Simulation summary

Formula, Symmetry, System, Functional, Remark, Result, experiment
Ca2MnSeO6, I4/m, -, DFT-HSE06, not the ground state, energy of formation -1.83 eV per atom, -
monoclinic S5 Ta2 Te1 W1, #8, -, rVV10, -, volume 21.1 Å³ per atom, -
triclinic ordered InI₀.₅Cl₀.₅Br₂, #1, -, r2SCAN+D3(BJ), doubtful, mean electron mass 0.97 electron masses, -
tetragonal In1 V2, #139, uniaxially strained by +1.5% along [001], r2SCAN+rVV10, doubtful, Drude plasma energy (along c) 2.030 eV, -
trigonal ordered Ba₀.₅Ca₀.₅AgAs, #164, +2% biaxial strain parallel to (112̄0), optB88-vdW, -, "energy relative to the unstrained cell 5.467 meV/atom; mean in-plane stress, positive in tension 1.669 GPa", -
Nb3In, Pm-3n, -1% biaxial strain in the (110) plane, DFT-r2SCAN, -, calculated band gap 0.00 eV, "unstrained Nb3In (Pm-3n): band gap = 0 eV (a metal, no gap)"
orthorhombic Hf1 N2 Ti2, #71, pressurized to 5 GPa, HISS, -, calculated band gap 0.00 eV, -
trigonal ordered Mg₀.₅Cd₀.₅S₀.₂₅Se₀.₇₅, #156, +2% biaxial strain parallel to (112̄0), DFT-r2SCAN, -, static permittivity 8.2, -
cubic Ag1 Au1 Ni2, #225, -, DFT-r2SCAN, -, energy of formation 0.21 eV per atom, -
CuInGe, F-43m, -, DFT-PBEsol, -, lowest optical phonon at the zone centre (negative if imaginary) 58.13 cm⁻¹, -
trigonal In2 Mg1 O6 Sn1, #164, -, PET-OMat-S+D3(BJ) (machine-learned potential), -, volume 13.2 Å³ per atom, -
trigonal ordered Sn₀.₂₅Ge₀.₁₂₅Si₀.₆₂₅, #156, -0.8% biaxial strain parallel to (0001), PET-OMat-S (machine-learned potential), -, "energy relative to the unstrained cell 1.416 meV/atom; mean in-plane stress, positive in tension -1.164 GPa", -
monoclinic Cd1 Ge1 O5 Si1, #15, -, DFT-r2SCAN, -, hole mass (harmonic mean over directions) 2.522 m_e, -
Ba2ScAsS3O3, Fmm2, -, DFT-PBEsol, -, hole mass (harmonic mean over directions) 0.482 m_e; highest zone-centre vibration of the computed cell 662.2 cm⁻¹, -
tetragonal In1 Nb3 Zn2, #123, -, DFT-r2SCAN, -, energy of formation -0.09 eV per atom, -
rhombohedral Bi1 Ge1 Sb1 Se4, #160, -, DFT-HSE06, -, calculated smallest direct gap 0.397 eV; hole mass (harmonic mean over directions) 0.574 m_e, -
tetragonal Al4 C1 N2 O1, #121, pressurized to 12 GPa, DFT-HSE06, -, calculated smallest direct gap 3.643 eV, -
tetragonal Al2 Si1 Te1, #122, applied [001]–[100] shear of +2.25%, DFT-PBEsol, -, calculated band gap 0.85 eV, -
hexagonal C2 In1 Sc4 Sn1, #187, -, SevenNet-l3i5 (machine-learned potential), -, energy of formation -0.63 eV per atom, -
Heusler TiFe2Sn, Fm-3m, +3.6% shear strain between [001] and [110], DFT-HSE06, -, lowest optical phonon at the zone centre (negative if imaginary) 234.0 cm⁻¹, -
orthorhombic ordered In₀.₅Al₀.₅N, #26, "under biaxial strain of -2.4% in the (010) plane, other dimensions fixed", DFT-HSE06, -, calculated band gap 2.74 eV, "In0.5Al0.5N (alloy, wurtzite, P63mc): optical gap = 2.56 eV (film, sputtered on sapphire, degenerate n-type 10^20-10^21 cm-3, Burstein-Moss shifted)"
tetragonal V3 Zn1, #123, in the unit cell of V₃Al, DFT-r2SCAN, -, resistivity at 300 K 45.6 μΩ cm, -
rhombohedral ordered MgSe₀.₈Te₀.₂, #160, -, DFT-PBEsol, -, elastic Debye temperature 225.8 K, -
monoclinic La4 N2 S3, #15, uniaxially strained by -1.5% along [010], r2SCAN+D3(BJ)-ATM, -, calculated band gap 2.02 eV, -